First-principles data

Ag2Mg2FeAs3O12 (space group C2/c, monoclinic) / r2SCAN+U / formation energy per atom -1.71 eV per atom
Sc3Ti4Ge2N10 (space group P-3m1) / r2SCAN / r2SCAN resistivity of a square wire of width 8 nm at 300 K, including any spin-orbit correction 81.9 uOhm cm / Drude relaxation time at 300 K (r2SCAN, with any spin-orbit correction) 4.6 fs / electrical resistivity due to phonon scattering at 77 K in the Ziman approximation, using r2SCAN with any correction for spin-orbit interaction 9.80 uOhm cm / r2SCAN plasma energy including any spin-orbit correction 3.15 eV / temperature coefficient of the phonon-limited resistivity at 300 K 0.425 % per K / r2SCAN electrical resistivity anisotropy ratio (max/min, including any SOC correction) 319.18
TbVO4 (space group I41/amd) / r2SCAN / cell volume per atom 13.4 Å3/atom [experiment: volume = 13.58 Å³/atom (diffraction)]
Ta6C5 (space group R-3m), (01-18) surface / r2SCAN+D4 / work function φ 3.54 eV
CaK5GePO8 (space group P21, monoclinic), temperature: 300 / Boltzmann equation in PET-MAD, on a structure that the potential relaxed and DFT didn't / directionally averaged lattice contribution to the thermal conductivity at 300 K (MLFF + BTE) 0.77 W m-1 K-1 / maximum directional lattice thermal conductivity κ_lat at T = 300 K (BTE with MLIP force constants) 0.93 W m-1 K-1 / lattice thermal conductivity along the least conductive direction at 300 K (BTE, machine-learned potential) 0.64 W m-1 K-1 / κL,max/κL,min at 300 K (MLIP, BTE) 1.44 / mean phonon thermal conductivity κph at 300 K for isotopically pure material (Boltzmann transport, machine-learned force field) 0.77 W m-1 K-1 / average phonon linewidth as a percentage of frequency at 300 K from a BTE calculation with a machine learning potential (MLP) 6.76 %
(331) RhVGe surface (space group F-43m, cubic) / r2SCAN+rVV10 (remark: may be polar) / γ_surf 2.20 J/m^2
gamma-V2LiO5 / r2SCAN+U / B0 74 GPa
BiLuS3 (space group P21/m, monoclinic), temperature: 300 / Boltzmann equation in PET-MAD, on a structure that the potential relaxed and DFT didn't / coherence fraction κC/κL at 300 K (MLIP, BTE) 6.50 % / proportion of heat-carrying phonon scattering due to 4-phonon interactions at 300 K (Peierls-Boltzmann equation, machine-learning force field) 9.0 % / phonon MFP at 50% of cumulative κL at 300 K from the Boltzmann transport equation with an MLIP 22.9 nm / phonon thermal conductivity along a at 300 K from the BTE with MLIP force constants 1.78 W m-1 K-1 / MLIP-based phonon thermal conductivity in the b direction at 300 K from Boltzmann transport theory 3.40 W m-1 K-1 / lattice thermal conductivity along [001] at 300 K obtained by solving the BTE with MLIP force constants 1.47 W m-1 K-1
Pt3Sr2BaH12 (space group C2/c, monoclinic) / r2SCAN+rVV10 / B0 43 GPa
AgCuNiO4 (space group P2/m) / r2SCAN / formation energy per atom -0.68 eV per atom
silicon tetrafluoride (space group I4/mmm, tetragonal) / HSE06 / calculated band gap 8.65 eV
(100) Rb3TaO5 surface (space group P21/c, monoclinic) / r2SCAN / valence band maximum below the vacuum level 4.02 eV